Pt3Ag (Pm-3m) was studied in BLYP (remark: doubtful), where its density of states within about 0.2 eV of the Fermi level equals 1.031 states/eV per atom.
Within DFT-r2SCAN, 2H-InAs is found to have an elastic constant C44 of 23.29 GPa, a Poisson's ratio (Hill average) of 0.288, a Vickers hardness (empirical estimate) of 4.274 GPa, a longitudinal speed of sound in a polycrystal of 4.148 km/s, a transverse speed of sound in a polycrystal of 2.263 km/s and an elastic Debye temperature of 246.0 K. In experiments on InAs (F-43m), the Poisson's ratio is 0.282 (isotropic average of measured elastic constants), the longitudinal speed of sound is 4.35 km/s, the transverse speed of sound is 2.35 km/s and the Debye temperature is 262 K. In experiments on InAs (sphalerite, F-43m), the Vickers hardness is 3.3 GPa.
Na₄SiCO₆ (No. 5) was studied in MACE-MPA-0 (machine-learned potential), where its formation energy equals -2.02 eV/atom.
Mg₂SnTiO₆ (No. 25) was studied in DFT-PBEsol, where its lowest optical phonon at the zone centre (negative if imaginary) equals -125.1 cm⁻¹.
Within DFT-PBE, Ag₃Cu₄Al₅ (No. 35) is found to have a density of states within about 0.4 eV of the Fermi level of 0.286 states/eV per atom.
Within DFT-r2SCAN, forsterite (Mg₂SiO₄) is found to have an electron effective mass of 0.42 m_e.
CsErSe₄ (No. 125) (+1.6% strain along the [001] axis, no transverse cell relaxation) was studied in SevenNet-l3i5 (machine-learned potential) (remark: not the ground state), where its energy relative to the unstrained cell equals 0.968 meV/atom and its uniaxial stress, positive in tension equals 0.636 GPa.
Within DFT-PBE, Cs₂RbI₃ (No. 139) (under uniaxial strain of +1.5% in the [001] direction) is found to have a calculated smallest direct gap of 3.733 eV.
Within WC, MoP (No. 187) (under biaxial strain of -2% in the (0001) plane) is found to have a volume of 13.8 Å³/atom. In experiments on unstrained MoP (P-6m2), the volume is 14.35 Å³/atom (diffraction).
Na2Zn (I4/mcm) (on the lattice of Na2Au) was studied in WC (remark: doubtful), where its density of states within about 0.2 eV of the Fermi level equals 0.401 states/eV per atom.
Within rev-vdW-DF2, CrSBr (No. 59) (ferromagnetic) is found to have a calculated band gap of 0.26 eV. Experiment gives CrSBr (Pmmn) an optical gap of 1.37 eV (20 K, exciton resonance from polarised reflectance).
ordered Hf₀.₅Ti₀.₅VO₄ (No. 6) was studied in PET-OMat-S (machine-learned potential), where its bulk modulus equals 65 GPa.
L12 Pd₃Fe (No. 221) was studied in DFT-PBEsol, where its bulk modulus equals 199 GPa. When it is measured, the bulk modulus is 188 GPa (atomically ordered cubic (Cu3Au type), single crystal, high-pressure single-crystal neutron diffraction).
InGaS2 (R3m) was studied in PBE+D3(BJ), where its electron effective mass equals 0.16 m_e.
CuNi (R-3m) (on the lattice of PdNi) was studied in DFT-PBEsol, where its magnetic moment equals 0.08 μB/atom.
Within DFT-PBEsol, ordered Hf₀.₈Zr₀.₂S₂ (No. 12) is found to have a volume of 18.2 Å³/atom.